formula & symmetry & case & method & remark & result & observed \\
\hline
ordered Hf0.5Ti0.5WO4 (010) surface & Cmmm & 6.9 Å slab & r²SCAN & - & work function Φ 5.21 eV & - \\
MgTiO3 & C2/m & (001) surface, 6.4 Å film & PBEsol & - & E_vac − E_VBM 6.82 eV & - \\
CsCl-type CeTe (110) surface & - & 10.6 Å slab & MACE-MPA-0 (machine-learned potential) & - & surface energy per unit area 0.57 J/m² & - \\
Ga2AlN3 & Cmc21 & Al-site Ge, 1 out of 4 & MACE-MPA-0 (machine-learned potential) & - & substitution energy E_sub 2.97 eV & - \\
beta-Ge3N4 & P63/m & neutral interstitial Cu atom, periodic cell with 28 atoms & LDA & - & calculated largest energy gap near the Fermi level 1.420 eV; calculated energy gap between occupied and unoccupied states 0.000 eV & - \\
Hf2GaSb3 & P-4m2 & Pb substituting for Ga, 1 in 4 & r2SCAN+rVV10 & - & D(E) averaged from about 0.4 eV below to about 0.4 eV above EF 0.348 states/eV per atom & - \\
ordered Sc0.5In0.5N (110) surface & P4/mmm & 9.1 Å slab & rSCAN & - & E_vac − E_VBM 3.96 eV & - \\
C & - & Si substitutional in a sheet, with 3.12% silicon & HSE06 & doubtful & E_vac − E_VBM 4.58 eV & - \\
CsCNS & Pnma & (100) surface, 11.9 Å film & revTPSS & doubtful: it includes the strain energy of another functional's geometry & surface energy per unit area 0.08 J/m² & - \\
Cs2Rb2Au7Sn2 & R3m & - & PET-OMat-S (machine-learned potential) & - & ΔEf -0.39 eV atom⁻¹ & - \\
Au4PbSiP4 & Amm2 & - & WC & doubtful: it includes the strain energy of another functional's geometry & ΔE_mix vs. Cmcm Au2PbP2 and Cmcm Au2SiP2 -14.25 meV per atom & - \\
ordered W0.75Mo0.25STe0.5Se0.5 & Pm & - & r2SCAN+D3(BJ) & - & mean atomic volume 20.5 Å3/atom & - \\
In3AsSb2 & Cm & Te substituting for As, 1 in 5 & PBE & - & cell length a 8.011 Å; unit cell dimension b 13.86 Å; cell parameter along the c axis 4.644 Å; mean dopant-site bond length (CN = 4) 2.976 Å; ΔV_atom/V_atom 2.420 % & - \\
GaAlNP (11-20) surface & P3m1 & 5.2 Å slab & PET-OMat-S (machine-learned potential) & - & surface energy per unit area 0.67 J/m² & - \\
cubic ZrN (001) surface & - & 6.8 Å slab & PBEsol & - & surface energy per unit area 1.60 J/m² & - \\
hexagonal close-packed Y (11-20) surface & - & 3.6 Å slab & r²SCAN & - & work function Φ 2.77 eV & Y (P63/mmc): work function = 3.1 eV (photoelectric measurement) \\